{"formula": "Y2GeSi2", "sg": "Immm, no. 71", "xc": "optB88-vdW", "atomic volume [A^3/atom]": 20.9}
{"formula": "gray As", "measured": "volume = 21.30 Å³/atom (4 K, diffraction)", "xc": "PET-OMAD-S (machine-learned potential)", "atomic volume [A^3/atom]": 20.7}
{"formula": "TiNb", "sg": "Imma", "xc": "r²SCAN", "atomic volume [A^3/atom]": 17.5}
{"formula": "ordered Cd0.6Hg0.4Se", "sg": "I-4m2, no. 119", "case": "+2% uniaxial strain along [100]", "xc": "r2SCAN+SOC", "atomic volume [A^3/atom]": 29.1}